| Compound | Space group | Theory | Theoretical VBM–CBM gap [eV] | measured |
|---|---|---|---|---|
| Li2Mg4GeAs2 | P-3m1, trigonal | HSE | 1.04 | - |
| M'-YTaO4 | - | HSE | 5.69 | optical gap 5.1 eV (at an unstated temperature, from absorption and luminescence, on a powder) |
| Li5Lu3V2O10 | P-1, triclinic | r2SCAN+U+rVV10 | 1.39 | - |
| SiPN | Pm | HSEsol | 1.30 | - |